BiTh2PTe2 in P-4m2, no. 115 by SevenNet-0 (machine-learned potential) (remark: without LO-TO splitting) → highest phonon wavenumber at q = 0 (without LO–TO splitting) 187 cm⁻¹
Cd3Na2Se4 in P-43m, no. 215 by DFT-PBEsol (remark: without LO-TO splitting) → highest phonon wavenumber at q = 0 (without LO–TO splitting) 264 cm⁻¹
alpha-boron in R-3m, no. 166 by DFT (LDA) (remark: without LO-TO splitting) → highest phonon wavenumber at q = 0 (without LO–TO splitting) 1198 cm⁻¹
gamma-CuTi by DFT-PBEsol (remark: without LO-TO splitting) → highest phonon wavenumber at q = 0 (without LO–TO splitting) 310 cm⁻¹
Sn2Au3Ag3 in P-6m2, no. 187 by MACE-MPA-0 (machine-learned potential) (remark: without LO-TO splitting) → highest phonon wavenumber at q = 0 (without LO–TO splitting) 126 cm⁻¹
Si2CGe in P-4m2, no. 115 by DFT-PBEsol (remark: without LO-TO splitting) → highest phonon wavenumber at q = 0 (without LO–TO splitting) 623 cm⁻¹
ordered Hg0.5Zn0.5Se in P3m1, no. 156 by Stillinger-Weber (force field) (remark: without LO-TO splitting) → highest phonon wavenumber at q = 0 (without LO–TO splitting) 317 cm⁻¹
Ga2InLuO6 in P-3m1, no. 164, -3% biaxial strain in the (0001) plane by PET-OMat-S (machine-learned potential) (remark: without LO-TO splitting) → highest phonon wavenumber at q = 0 (without LO–TO splitting) 653 cm⁻¹
ordered AlAs0.75Sb0.25 in Pmm2, no. 25 by PET-MAD-S 1.6 (machine-learned potential) (remark: without LO-TO splitting) → highest phonon wavenumber at q = 0 (without LO–TO splitting) 373 cm⁻¹
Sn8CuCo in C222, no. 21 by SevenNet-l3i5 (machine-learned potential) (remark: without LO-TO splitting) → highest phonon wavenumber at q = 0 (without LO–TO splitting) 153 cm⁻¹
Ni2PdCoGe4 in Pm, no. 6 by PET-OMat-S (machine-learned potential) (remark: without LO-TO splitting) → highest phonon wavenumber at q = 0 (without LO–TO splitting) 272 cm⁻¹
ordered Ge0.25Si0.75 in P-4m2, no. 115 by DFT-PBEsol (remark: without LO-TO splitting) → highest phonon wavenumber at q = 0 (without LO–TO splitting) 486 cm⁻¹ [expt.: Ge0.25Si0.75 (diamond-type random alloy, Fd-3m): highest zone-centre phonon 502 cm⁻¹ (film, 300 K, Raman scattering)]
ScCl3 (scandium(III) chloride) in R-3, no. 148 by PBE+D3(BJ) (remark: without LO-TO splitting) → highest phonon wavenumber at q = 0 (without LO–TO splitting) 350 cm⁻¹
NbSc2CaO6 in R32, no. 155 by MACE-MPA-0 (machine-learned potential) (remark: without LO-TO splitting) → highest phonon wavenumber at q = 0 (without LO–TO splitting) 698 cm⁻¹
GaScO3 in R32, no. 155 by revPBE (remark: without LO-TO splitting) → highest phonon wavenumber at q = 0 (without LO–TO splitting) 617 cm⁻¹
Ti2MnPbO6 in P4/mmm, no. 123 by MACE-MPA-0 (machine-learned potential) (remark: without LO-TO splitting) → highest phonon wavenumber at q = 0 (without LO–TO splitting) 749 cm⁻¹
PbI2 (lead(II) iodide), sheet, +1% biaxial strain in its plane by CHGNet 0.3.0 (machine-learned potential) (remark: without LO-TO splitting) → highest phonon wavenumber at q = 0 (without LO–TO splitting) 65 cm⁻¹
ordered Sn0.5Ge0.5 in I-4m2, no. 119 by GFN1-xTB (tight binding) (remark: without LO-TO splitting) → highest phonon wavenumber at q = 0 (without LO–TO splitting) 225 cm⁻¹
BaO2 (barium peroxide) in I4/mmm, no. 139, on the lattice of SrO2 by PBE+D3(BJ) (remark: without LO-TO splitting) → highest phonon wavenumber at q = 0 (without LO–TO splitting) 897 cm⁻¹ [expt.: unstrained BaO2 (I4/mmm): highest zone-centre phonon 843 cm⁻¹ (powder, Raman)]
In4Sb3P in P-43m, +1.5% uniaxial strain along [110], other dimensions held by DFT (LDA) (remark: without LO-TO splitting) → highest phonon wavenumber at q = 0 (without LO–TO splitting) 278 cm⁻¹
V5NbC3N3 in P3m1 by MACE-MPA-0 (machine-learned potential) (remark: without LO-TO splitting) → highest phonon wavenumber at q = 0 (without LO–TO splitting) 600 cm⁻¹
ordered Hg0.5Cd0.5S0.75Se0.25 in P3m1, no. 156 by SevenNet-l3i5 (machine-learned potential) (remark: without LO-TO splitting) → highest phonon wavenumber at q = 0 (without LO–TO splitting) 270 cm⁻¹
HfSiO4 (hafnium orthosilicate) in Cmmm, no. 65 by MACE-MPA-0 (machine-learned potential) (remark: without LO-TO splitting) → highest phonon wavenumber at q = 0 (without LO–TO splitting) 834 cm⁻¹ [expt.: HfSiO4 (I41/amd): highest zone-centre phonon 1018 cm⁻¹ (Raman spectroscopy)]
1T-tantalum diselenide, +1% biaxial strain in the (0001) plane by optB88-vdW (remark: without LO-TO splitting) → highest phonon wavenumber at q = 0 (without LO–TO splitting) 244 cm⁻¹